DFT results

compound & space group & system & experiment & functional & calculated energy band gap [eV] \\
\hline
aluminium vanadate (AlVO4) & #63 & - & - & evGW@r2SCAN & 6.77 \\
SiAsS & #2 & - & - & DFT (LDA) & 1.17 \\
CaMg2Y3 (1 1 0) surface & #123 & thickness t = 10.6 Å & - & DFT-HSE06 & 0.00 \\
SnGe2SiS8 & #3 & - & - & revPBE0 & 4.44 \\
Pt3TeS2Se3 & #8 & freestanding sheet, 3-layer slab & - & r2SCAN+D3(BJ) & 0.42 \\
Cs2NaLi2Br5 & #12 & - & - & DFT-HSE06 & 5.60 \\
CoPt2Ge4 & C2/m & (010) surface, 8.3 Å film & - & HSE12 & 0.00 \\
niobium oxide dibromide (NbOBr2) & #2 & - & - & TM & 0.87 \\
NbW3S8 & #166 & - & - & SCAN+rVV10 & 0.00 \\
RuPtNi2Al2 (1 1 0) surface & #99 & thickness t = 9.9 Å & - & DFT-HSE06 & 0.00 \\
Cu2GeSSe2 (1 0 0) surface & #36 & thickness t = 17.3 Å & - & vdW-DF2 & 0.32 \\
FeCo4Ni4 & #139 & - & - & DFT-HSE06 & 0.00 \\
IrPt4Pd3 & I4/mmm & (100) surface, 9.7 Å film & - & DFT-r2SCAN & 0.00 \\
stibnite antimony sulfide & - & - & band gap 1.7 eV (orthorhombic stibnite, single crystal, optical absorption) & M06-2X & 4.00 \\
AgCd2AlTe4 & #121 & - & - & DFT-PBEsol & 0.86 \\
Ta5Mn4Rh (1 0 1) surface & #123 & thickness t = 11.8 Å & - & r2SCAN+rVV10 & 0.00 \\